DFT results

PET-OMat-S (machine-learned potential) run on NiCo₂Mo₂ (space group I4/mmm, No. 139), (110) face, 7.4 Å film finished: surface formation energy = 2.59 J m-2
DFT (PBE) run on delta-WN (space group P6̄m2, No. 187), (112̄0) face, 4.3 Å film finished: surface formation energy = 1.91 J m-2
r²SCAN+rVV10 run on bcc Ta, (110) face, 7.0 Å film (remark: doubtful: it includes the strain energy of another functional's geometry) finished: surface formation energy = 2.81 J m-2 [experiment: Ta (Im-3m): mean surface energy = 2.5 J/m² (solid at melting point)]
Stillinger-Weber (force field) run on Cd2STe (space group P-4m2) finished: modulus of rigidity (Hill average) = 26.36 GPa, Young's modulus E in the Hill approximation = 67.05 GPa, C11 = 79.15 GPa, C12 = 27.32 GPa, C13 = 36.77 GPa, C33 = 81.43 GPa
DFT (PBEsol) run on GaInTe₅ (space group I4̄, No. 82), (100) face, 7.9 Å film finished: mean distance to the closest neighbouring atom = 2.669 Å, slab thickness between the outermost nuclei = 7.045 Å, shortest interatomic distance = 2.575 Å
SevenNet-0 (machine-learned potential) run on GeSiC (space group C2/m, No. 12), (010) face, 5.1 Å film finished: surface formation energy = 0.55 J m-2
DFT-LDA run on Sn4S6TeSe (space group R3m) (remark: doubtful: it includes the strain energy of another functional's geometry) finished: energy relative to the composition-weighted average of Sn₂S₃Se and Sn₂S₃Te in their R3̄m forms = 3.520 meV/atom
DFT (PBEsol) run on Zn₃Cd₂S₅ (space group R3m, No. 160), (112̄0) face, 5.9 Å film finished: mean distance to the closest neighbouring atom = 2.311 Å, slab thickness between the outermost nuclei = 4.471 Å, shortest interatomic distance = 2.239 Å
DFT (PBE) run on Nb2MoN3 (space group P-6m2), B substituting for N (next to 3 Mo and 3 Nb), 1 in 12 finished: electronic DOS in a window of about ±0.4 eV centered on the Fermi energy = 0.190 states/eV per atom
DFT (PBE) run on rutile VO₂, Zr replacing vanadium, 1 in 8 finished: electronic DOS in a window of about ±0.4 eV centered on the Fermi energy = 0.458 states/eV per atom, spin polarization around the Fermi energy = 87.79 %, total magnetization of the cell = 7 Bohr magnetons, highest spin magnetic moment among all atomic sites = 0.906 Bohr magnetons
DFT (PBE) run on InS, sheet finished: CBM depth below vacuum = 4.65 eV
PBE+D4 run on B2 CsCl, (110) face, 14.1 Å film finished: theoretical bandgap = 4.37 eV [experiment: bulk CsCl (Pm-3m): band gap = 8.1 eV]
DFT-LDA run on PbF₂ (space group Fm3̄m, No. 225), (111) face, 13.8 Å film finished: theoretical smallest valence-to-conduction band gap at the same k-point = 4.221 eV [experiment: bulk PbF2 (Fm-3m): band gap = 5.84 eV (298 K, reflectance)]
WC run on NbTa₃P₄ (space group C2, No. 5) (remark: doubtful: it includes the strain energy of another functional's geometry) finished: energy relative to the composition-weighted average of NbP and TaP in their I41md forms = -0.450 meV/atom
HSE06@PBE run on GaInSe₂ (space group Cm, No. 8), freestanding sheet, 1 layer finished: CBM depth below vacuum = 3.87 eV
PBE0@PBE run on SiGe (space group Ama2, No. 40), (010) face, 11.1 Å film, hydrogen-capped finished: theoretical bandgap = 2.38 eV [experiment: Si0.5Ge0.5 (alloy, amorphous): optical gap = 1.45 eV (film, hydrogenated a-Si,Ge:H, about 50 at.% Ge, glow discharge, Tauc plot)]
DFT (PBE) run on ZnSnAs2 (space group P3m1) finished: average volume per atom = 26.3 A^3/atom [experiment: ZnSnAs2 (I-42d): volume = 25.04 Å³/atom (diffraction)]
DFT (PBE) run on Ge₃Si (space group R3̄m, No. 166), neutral Si vacancy, 32-atom cell, Ge-rich (remark: doubtful) finished: E_f = 1.96 eV
DFT (PBE) run on Cd₂MgSe₃ (space group P3m1, No. 156), P replacing Se (next to 4 Cd), 1 in 12 (remark: doubtful: the moment doesn't fit the electron count, so bands are partly filled on this k-mesh) finished: total magnetization of the cell = 0.554 Bohr magnetons, highest spin magnetic moment among all atomic sites = 0.114 Bohr magnetons
HSE06@PBE run on GeSiC2 (space group P3m1) finished: theoretical bandgap = 3.17 eV
DFT-LDA run on MoW₃S₄Te₄ (space group Pm, No. 6), P replacing S (site 2 of 4), 1 in 8 (remark: doubtful: it includes the strain energy of another functional's geometry) finished: energy of substitution = 1.23 eV
HSE06@PBE run on ZrHfO₄ (space group Pmmn, No. 59), (010) face, 5.4 Å film finished: CBM depth below vacuum = 1.52 eV
DFT (PBEsol) run on MoWN₂ (space group P3m1, No. 156), (112̄0) face, 7.3 Å film finished: electronic DOS in a window of about ±0.2 eV centered on the Fermi energy = 0.469 states/eV per atom
DFT (PBE) run on Zn₅MgO₆ (space group P3m1, No. 156), neutral Zn vacancy (site 3 of 5), 36-atom cell (remark: doubtful: the moment doesn't fit the electron count, so bands are partly filled on this k-mesh) finished: total magnetization of the cell = 1.752 Bohr magnetons, highest spin magnetic moment among all atomic sites = 0.321 Bohr magnetons